DFT results

[r2SCAN-L] AgInSO5 [C2/c]: cell volume per atom = 13.4 Å³ per atom
[MACE-MPA-0 (machine-learned potential)] CaSnO3 [R-3], -3% uniaxial strain along [11-20]: cell volume per atom = 13.7 Å³ per atom; vs measured: unstrained CaSnO3 (R-3): volume 13.29 Å³/atom (diffraction)
[r2SCAN+D3(BJ)-ATM] BaAu2O4 [I41/a], +2.4% uniaxial strain along [001], other dimensions held: total (electronic + ionic) dielectric constant = 10.5
[DFT (PBEsol)] tritin tetranitride (Sn3N4) [Pnma, orthorhombic]: lowest optical phonon frequency at Γ (imaginary shown as negative) = -76.99 cm⁻¹